First-principles data

Calculations on NiCu in P4/nmm with MACE-MPA-0 (machine-learned potential) yield a formation energy of 0.01 eV per atom.
Calculations on HgSbAsO6 in P312 with PBE yield a hole mass (harmonic mean over directions) of 1.010 m_e, a shear modulus (Hill average) of 30.78 GPa, a Young's modulus (Hill average) of 84.52 GPa, a highest zone-centre vibration of the computed cell of 649.2 cm⁻¹, an energy of mixing from HgAs2O6 and HgSb2O6 in the P-31m structure of 13.30 meV/atom and a Poisson's ratio (Hill average) of 0.373.
Calculations on Zr2CN(11-20) surface in R-3m (9.8 Å thin film) with PBE (remark: doubtful: it includes the strain energy of another functional's geometry) yield a surface energy of 3.08 J/m².
Calculations on a neutral missing tungsten atom (v_W) (next to 6 S) in TaW3S4Se4 in P3m1 (36-atom simulation cell) with PBE+D3(BJ) yield a density of states within about 0.4 eV of the Fermi level of 0.310 states/eV per atom.
With LDA, we obtain for an isolated sheet of InGaSeTe in R3m (3-layer) (remark: doubtful) an ionization potential of 4.88 eV.
Calculations on an isolated sheet of SnGeSb4Te8 with HSE06 yield a computed band gap of 0.77 eV.
Experiment gives bulk SiC (cubic 3C zincblende, F-43m) a band gap of 2.4 eV. Calculations on 3C-SiC(110) surface (slab thickness 6.2 Å, H-passivated) with HSE06@PBE yield a computed band gap of 3.44 eV.
With revPBE, we obtain for the (010) surface of TiVSi4 in Amm2 (5.2 Å film) a density of states within about 0.2 eV of the Fermi level of 0.750 states/eV per atom.